First-principles data

| Crystal | Symmetry | System | Theory | Remark | Result | observed |
|---|---|---|---|---|---|---|
| CaFe2SiP | I4mm | - | DFT-r2SCAN | - | unit-cell edge length a 3.873 angstrom; c 9.726 angstrom; theoretical density 4.798 g/cm^3; average nearest-neighbor distance ⟨d_NN⟩ 2.374 angstrom; mean interatomic distance between iron and its 4 nearest neighbouring atoms 2.216 angstrom | - |
| Hg3SSe2 (100) surface | Cmc21, orthorhombic | 6.4 Å thick film | HLE17 | - | valence band maximum below the vacuum level 7.1 eV | - |
| Hf3CP | Cmcm, orthorhombic | S-on-C substitution, 1/6 substitution | DFT-r2SCAN | - | ΔE_sub -0.2 eV | - |
| Fe2BaH6 | P6/mmm, hexagonal | - | DFT-PBEsol | - | magnetic moment 0.5 μ_B/atom | - |
| FrAuSe | Cmcm | (100) surface, 3.6 Å film | r2SCAN+D4 | - | valence band maximum below the vacuum level 3.9 eV | - |
| V2ZrB2 (100) surface | I4/mmm, tetragonal | 6.8 Å thick film | DFT-HSE06 | - | theoretical band-gap energy 0.0 eV | - |
| Pt2SSe2Te | P21 | sheet, 2 layers | rVV10 | - | harmonic average of the effective mass of holes over crystal directions 1.021 mₑ | - |
| PtTi | P4/mmm, tetragonal | neutral O at an interstitial site, 32-atom simulation cell, Ti-rich chemical potentials | DFT-HSE06 | doubtful: it includes the strain energy of another functional's geometry | defect formation energy -2.8 eV | - |
| Pd2SrSb (010) surface | Pnma, orthorhombic | 10.6 Å thick film | DFT-PBEsol | - | work function 3.7 eV | - |
| Ni3RuLa2Si4 | P-4m2, tetragonal | Cu-on-Ni substitution (4-fold site), 16.7% Cu doping | DFT (LDA) | - | N(E) within ~0.4 eV of E_F 0.530 states/eV per atom | - |
| HfO2 | Pca21 | (110) surface, 3.6 Å film | DFT-PBEsol | - | valence band maximum below the vacuum level 6.4 eV | - |
| cesium octahydrotriborate | Cmcm, orthorhombic | neutral H vacancy (site 1 of 3), pure-element reservoirs, 72-atom supercell | DFT-PBEsol | - | defect formation energy 1.8 eV | - |
| Au5Ag2In3 | C2/c | (001) surface, 7.7 Å film | DFT-PBEsol | - | work function 4.6 eV | - |
| PtSnO4 | - | Ge-on-Sn substitution in a sheet, 25% Ge doping | SCAN | - | CBM depth below vacuum 5.1 eV | - |
| magnesium tetraboride | Pnma, orthorhombic | Au-on-B substitution (6-fold site), 1/32 substitution | DFT-r2SCAN | - | ΔE_sub 4.1 eV | - |
| indium monotelluride | R-3m, rhombohedral | 2D sheet, 1L | optB86b-vdW | - | theoretical band-gap energy 1.3 eV | InTe (P63/mmc): band gap 2.1 eV (film, 1 layer, scanning tunnelling spectroscopy) |
| AlCuZr | P-6m2, hexagonal | - | DFT-r2SCAN | - | N(E) within ~0.4 eV of E_F 0.541 states/eV per atom | - |
| Mo3S2Se3Te | Cm | sheet, 1 layer | HSE06+D3(BJ) | doubtful | CBM depth below vacuum 3.5 eV | - |
| AlAg5La6 | Cmmm, orthorhombic | - | DFT-PBEsol | without LO-TO splitting | highest Γ-point phonon frequency 199 1/cm | - |
| NiInSb | F-43m, cubic | neutral Sb-on-Ni antisite, pure-element reservoirs, 24-atom supercell | DFT-PBEsol | doubtful | defect formation energy 3.0 eV | - |
| Si2GeSn | P3m1 | Mg substituting for Sn (next to 3 Ge and 1 Si), 1 in 12 | r2SCAN+SOC | doubtful | ΔE_sub 0.5 eV | - |
| RuCaO4 | I41, tetragonal | neutral O vacancy, 24 atoms per supercell | DFT-r2SCAN | - | average outward displacement of the defect's nearest neighbors -0.012 angstrom; largest atomic shift in the host crystal 0.497 angstrom | - |
| β-nickel pyrophosphate | - | neutral O vacancy (site 1 of 3), 33 atoms per supercell | DFT-PBEsol | not the ground state | total magnetization of the cell 12 μB; largest single-site spin moment (m_max) 1.629 μB | - |
| FePd3 | C2/m | - | DFT-r2SCAN | - | unit-cell edge length a 5.475 angstrom; unit-cell parameter b 5.475 angstrom; c 8.154 angstrom | - |